First-principles data

γ-CuBr (space group F-43m); GW (G0W0@PBE); calculated band-gap energy: 1.30 eV [experimental value: band gap = 2.94 eV (cubic, 300 K, direct)]
cubic SrCl2, biaxially strained by +0.5% in the (110) plane; PBE; calculated band-gap energy: 5.42 eV [experimental value: unstrained SrCl2 (Fm-3m): band gap = 7.5 eV (Cl K and L2)]
antifluorite Na2S (space group Fm-3m); HSE06; calculated band-gap energy: 3.55 eV
half-Heusler TiNiGe (space group F-43m); HSE03; calculated band-gap energy: 0.71 eV
BaGaGeH (space group P3m1); HSE06@PBE; calculated band-gap energy: 0.70 eV
Si2GeSn (space group P-4m2), -1% biaxial strain in the (001) plane; PBEsol (remark: doubtful: the gap is so narrow that the bands may be crossed or inverted); calculated band-gap energy: 0.11 eV
CaO, +1.5% uniaxial deformation along [001]; rSCAN; calculated band-gap energy: 4.18 eV [experimental value: unstrained CaO (Fm-3m): band gap = 7.0 eV]
YAu (space group Pm-3m), same cell size and shape as ScAu; PBEsol; calculated band-gap energy: 0.00 eV
NaNbSe2 (space group P6_3/mmc); PBE0@PBE; calculated band-gap energy: 1.48 eV
beta-SiC; GW (G0W0@PBEsol); calculated band-gap energy: 2.23 eV [experimental value: band gap = 2.4 eV (3C, 300 K)]
ScGaN2 (space group P3m1), under biaxial strain of +2% in the (0001) plane, other dimensions fixed; PBEsol; calculated band-gap energy: 1.86 eV
zinc-blende GaAs (space group F-43m), at 3 GPa; HSE06; calculated band-gap energy: 1.75 eV [experimental value: GaAs (zincblende, F-43m) at ambient pressure: band gap = 1.4 eV]